Computed values

At the CHGNet 0.3.0 (machine-learned potential) level, InGaN2 (I-42d) (-0.5% biaxial strain in the (001) plane) shows a volume of 13.7 Å³/atom.

At the PET-OMat-S (machine-learned potential) level, orthorhombic TaIr (#62) shows a volume of 16.4 Å³/atom. Measurements on TaIr (Pmma) find a volume of 15.47 Å³/atom (diffraction).

According to PBEsol, triclinic Ca2AlCoO5 (#1) (remark: not the ground state) has a volume of 11.4 Å³/atom.

At the r2SCAN level, tetragonal Cu2InGaTe4 (#121) (+1.5% equibiaxial strain in (001)) shows a volume of 29.1 Å³/atom.